First-principles data

[DFT-PBE] Ti₂Ni₃PtSi₂ (Pm, monoclinic), under uniaxial strain of +2.4% in the [001] direction: V/N = 13.3 Å^3/atom
[non-SCC DFTB (tight binding)] SiO₂ (Ima2, orthorhombic): V/N = 16.8 Å^3/atom [observed: SiO2 (P3121): volume 12.56 Å³/atom (diffraction)]
[DFT-PBEsol] NiFeP₂Br₂ (Pm, monoclinic), at a pressure of 9 GPa: V/N = 15.3 Å^3/atom
[SevenNet-0 (machine-learned potential)] orthorhombic FeS₂: V/N = 13.6 Å^3/atom [observed: volume 13.61 Å³/atom (diffraction)]
[PET-OMat-S (machine-learned potential)] CuNiV (Imm2, orthorhombic), under uniaxial strain of +1.5% in the [001] direction: V/N = 11.9 Å^3/atom
[DFT-PBEsol] TaHfN (Pm, monoclinic), Pm atomic arrangement with 50% mixed pairs: V/N = 13.9 Å^3/atom
[DFT-PBE] elpasolite LuNaCs₂Cl₆: V/N = 31.7 Å^3/atom
[DFT-PBEsol] Zn₅Mg₃S₇Se (P3m1, trigonal), biaxial ε_∥ = -1%, (112̄0) plane: V/N = 20.6 Å^3/atom
[DFT-PBE] AlCoCu₂ (P3̄m1, trigonal), under uniaxial strain of -0.75% in the [0001] direction: V/N = 12.5 Å^3/atom
[DFT-r2SCAN] NiHfSi₂ (Pmma, orthorhombic): V/N = 14.9 Å^3/atom
[PET-OMAD-S (machine-learned potential)] AgIn₃Au₂ (R3m, rhombohedral): V/N = 22.4 Å^3/atom
[DFT-PBE] diamond cubic Si (Fd-3m): V/N = 20.4 Å^3/atom [observed: volume 20.02 Å³/atom (diffraction)]
[SevenNet-l3i5 (machine-learned potential)] SnSiC₂ (P6₃mc, hexagonal), under uniaxial strain of +1.5% in the [112̄0] direction: V/N = 13.3 Å^3/atom
[PET-OMat-S (machine-learned potential)] Co3Pd (Imm2): V/N = 12.1 Å^3/atom
[rev-vdW-DF2] Re₂STe₃ (P3m1, trigonal): V/N = 23.1 Å^3/atom
[DFT-r2SCAN] PbSi₃C₂Ge₂ (Cmm2, orthorhombic), under uniaxial strain of -2% in the [001] direction: V/N = 16.7 Å^3/atom
[DFT (LDA)] Y2ScInN4 (C2/m), -1% biaxial strain in the (100) plane: V/N = 12.6 Å^3/atom
[GFN1-xTB (tight binding)] body-centered cubic Ti: V/N = 17.7 Å^3/atom [observed: volume 17.68 Å³/atom (298 K, diffraction)]
[MACE-MPA-0 (machine-learned potential)] Nb₃TaCB₃ (R3m, rhombohedral): V/N = 12.0 Å^3/atom
[GFN1-xTB (tight binding)] rock-salt AlAs (Fm3̄m, cubic): V/N = 16.6 Å^3/atom [observed: AlAs (F-43m): volume 22.67 Å³/atom (diffraction)]
[DFT-PBEsol] NiPtMnCo₂Al₅ (Pm, monoclinic): V/N = 12.1 Å^3/atom
[DFT-PBEsol] Al₂InAs₃ (P3m1, trigonal), biaxial ε_∥ = -2%, (0001) plane: V/N = 23.9 Å^3/atom
[MACE-MPA-0 (machine-learned potential)] SnHfPb₂O₆ (I4mm, tetragonal): V/N = 14.4 Å^3/atom
[PBE+D3(BJ)] Cu2AsCl (P-6m2), at 2 GPa: V/N = 18.7 Å^3/atom
[DFT-r2SCAN] AlGaN₂ (P3m1, trigonal): V/N = 10.9 Å^3/atom
[DFT-PBEsol] PtIrW₂ (Pmm2, orthorhombic), under uniaxial strain of +2% in the [010] direction: V/N = 15.0 Å^3/atom
[DFT-PBE] Ga₃AlCu₄O₈ (P3̄m1, trigonal), biaxial ε_∥ = -2.4%, (0001) plane: V/N = 10.7 Å^3/atom
[DFT-PBE] NiCoSi₂Sb₂ (R3m, rhombohedral): V/N = 17.3 Å^3/atom
[GFN1-xTB (tight binding)] SiGe (Amm2, orthorhombic), biaxial ε_∥ = +2.4%, (100) plane: V/N = 23.9 Å^3/atom
[DFT-r2SCAN] Al₃Cu₂Pt (Fmm2, orthorhombic), at a pressure of 1.5 GPa: V/N = 13.9 Å^3/atom
[DFT-PBEsol] Ni₃Co₃FeMn (P4̄m2, tetragonal), biaxial ε_∥ = -3%, (001) plane: V/N = 10.3 Å^3/atom
[PBE+D3(BJ)] BiSb₃Se₄Te₂ (Pm, monoclinic), biaxial ε_∥ = +2.4%, (001) plane: V/N = 29.0 Å^3/atom